Computed values

Compound, Space group, System, Method, Result, expt.
TiAl2, Cmcm, -, SevenNet-0 (machine-learned potential), atomic volume 16 Å³/atom, TiAl2 (Cmmm): volume = 16.09 Å³/atom (diffraction)
MgSnCS, R3m, "(11-20) surface, 5.7 Å film", DFT-PBEsol, ionization potential (IP) 3.6 eV, -
CuZnS2, P-4m2, -, DFT-r2SCAN, a 3.691 Å; cell length c 5.399 Å, -
Ta3WMo3, R3m, "Ti substituting for Ta (site 3 of 3), under -2.25% of biaxial strain in the (0001) plane, 1 in 12", DFT-PBEsol, a 4.400 Å; cell length c 19.88 Å; mean dopant-site bond length (CN = 14) 2.917 Å; per-atom volume change ΔV/V_0 -0.332 %, -